Task: estimate the r2SCAN result for orthorhombic SrNaRbBr4 (Imma, no. 74).
Answer: cell volume per atom 41 Å³ per atom

Q: What does r2SCAN give for Rb2SnO2F2 (I4/mmm)?
A: The cell volume per atom is 17 Å³ per atom.

Task: estimate the r2SCAN result for MnFeO2(OH)2 (P21).
Answer: cell volume per atom 8 Å³ per atom

Task: estimate the r2SCAN+rVV10 result for rhombohedral GaInS2 (R3m, no. 160).
Answer: cell volume per atom 24 Å³ per atom

Task: estimate the r2SCAN result for tetragonal Pb3Ni2Lu12 (I4/mmm, no. 139).
Answer: cell volume per atom 26 Å³ per atom

Q: What does r2SCAN+D4 give for antimonselite (Sb2Se3)?
A: The cell volume per atom is 28 Å³ per atom.
Experiment gives Sb2Se3 (Pnma) a volume of 26.92 Å³/atom (diffraction).

Task: estimate the PBE result for CaHBr (P4/nmm).
Answer: cell volume per atom 22 Å³ per atom
In experiments on it, the volume is 19.62 Å³/atom (diffraction).

Task: estimate the r2SCAN result for rhombohedral BeKH3 (R3m, no. 160).
Answer: cell volume per atom 14 Å³ per atom
When BeKH3 (P21/c) is measured, the volume is 16.82 Å³/atom (diffraction).

Task: estimate the r2SCAN result for cubic Ni4LuGeB (F-43m, no. 216).
Answer: cell volume per atom 14 Å³ per atom

Q: What does r2SCAN give for orthorhombic PtBaKAs (Pnma, no. 62)?
A: The cell volume per atom is 27 Å³ per atom.

Task: estimate the r2SCAN result for monoclinic CsP2O4N (Cm, no. 8).
Answer: cell volume per atom 16 Å³ per atom

Task: estimate the r2SCAN result for monoclinic Cu2SiTe3 (C2, no. 5).
Answer: cell volume per atom 26 Å³ per atom